Calculated properties

With DFT (PBEsol), we obtain for TaCr2 [I41/amd] a cell volume per atom of 13.4 A^3/atom. As measured, TaCr2 (P63/mmc) has a volume of 14.11 Å³/atom (diffraction).